Au6 Cs1 Rb3 S5 (#157)
functional: r2SCAN+rVV10
volume per atom: 29.2 Å³ per atom

Bi1 Hf1 Pd2 (#123)
functional: DFT (r2SCAN)
volume per atom: 19.6 Å³ per atom

NaZnAsO4·2H2O (#2)
functional: DFT (r2SCAN)
volume per atom: 10.4 Å³ per atom

Ga1 In2 La1 (#123)
functional: DFT (r2SCAN)
volume per atom: 25.4 Å³ per atom

Au1 Nb6 Pd1 (#200)
functional: DFT (r2SCAN)
volume per atom: 17.5 Å³ per atom

Ag3 Mg1 (#139)
functional: DFT (r2SCAN)
volume per atom: 17.4 Å³ per atom
observed: Ag3 Mg1 (Pm-3m): volume 17.34 Å³/atom (diffraction)

Ga1 Ni8 P2 (#2)
functional: DFT (r2SCAN)
volume per atom: 10.9 Å³ per atom

Ac3 K4 Pa1 S8 (#166)
functional: r2SCAN+rVV10
volume per atom: 29.6 Å³ per atom